ordered Mg0.5Hg0.5O (R-3m) by r2SCAN meta-GGA => ΔHf -1.69 eV atom⁻¹
strontium protactinium oxide SrPa2O6 (Immm) by HSE06 hybrid DFT => calculated E_gap 4.49 eV
Cr2H(NH2)5 (P1) by r2SCAN meta-GGA => average volume per atom 8.7 A^3/atom
AgCr2Se3Br (Ima2) by r2SCAN fit to orders, Monte Carlo => Curie point from a fit to magnetic orderings 249 K
lutetium orthoaluminate (Cmcm) by GGA-PBE => calculated minimum vertical gap between the valence and conduction bands 3.86 eV
Nd2O2(O2) (C2/m) by HSE06 hybrid DFT (remark: 4f levels left out) => calculated E_gap 5.36 eV
manganese iron gallium sulfide MnFeGaS4 (I-4) by HSE06 hybrid DFT => average volume per atom 22.1 A^3/atom
sodium lithium telluride NaLiTe (Pnma) by HSE06 hybrid DFT => calculated E_gap 3.23 eV
Cs2PoBr6 (Fm-3m) by r2SCAN+rVV10 => ΔHf -1.33 eV atom⁻¹
ThTl2In (P4/mmm) by r2SCAN meta-GGA => average volume per atom 27.3 A^3/atom
ordered Ac2Te2.5S0.5 (Pmc21) by r2SCAN+rVV10 => volumetric mass density 7.35 g/cc, cohesive energy 5.10 eV atom⁻¹
lithium strontium scandium fluoride LiSrScF6 (P312) by r2SCAN meta-GGA => ΔHf -4.00 eV atom⁻¹
Li2Gd3Mg13Ru2 (Pmmm) by r2SCAN meta-GGA => ΔHf -0.03 eV atom⁻¹
sodium silver mercury fluoride Na2AgHgF7 (Imma) by HSE06 hybrid DFT => ΔHf -1.82 eV atom⁻¹
lithium cobalt oxide Li4Co5O10 (R-3m) by r2SCAN meta-GGA (remark: the magnetic order is undecided) => maximum magnetic moment on an individual atom 0.32 μ_B, net magnetization 0.00 T, spin polarization ratio at the Fermi energy (absolute value) 0.0 %, E(lowest non-FM order) − E(FM) -4 meV per magnetic atom
caesium hexafluorohafnate (P-3m1) by PBE0 => calculated E_gap 10.15 eV
Cr2GeAs (P21) by GGA-PBE => ΔHf -0.04 eV atom⁻¹
cesium manganese telluride Cs2MnTe2 (Ibam) by r2SCAN+rVV10 => average volume per atom 42.8 A^3/atom; vs experiment: volume 43.20 Å³/atom (diffraction)
Li2PdF5 (C2/c) by r2SCAN meta-GGA => maximum magnetic moment on an individual atom 0.60 μ_B, net magnetization 0.00 T, E(lowest non-FM order) − E(FM) -23 meV per magnetic atom
brannerite-type magnesium metavanadate (C2/m) by r2SCAN meta-GGA => ΔHf -2.68 eV atom⁻¹; vs experiment: formation enthalpy -2200 kJ/mol (298 K, Kubaschewski's thermochemical tables)
intermetallic Cs5InSn3 (P21/m) by HSE06 hybrid DFT => calculated minimum vertical gap between the valence and conduction bands 0.78 eV
calcium magnesium phosphide Ca2MgP2 (Pnma) by r2SCAN meta-GGA => volumetric mass density 2.33 g/cc, formation energy with respect to competing phases 11 meV/atom, cohesive energy 3.77 eV atom⁻¹
Ruddlesden-Popper Sr3Mn2O7 by r2SCAN+U => volumetric mass density 5.56 g/cc, formation energy with respect to competing phases 8 meV/atom
V2O3F (Imma) by r2SCAN+U => average volume per atom 10.5 A^3/atom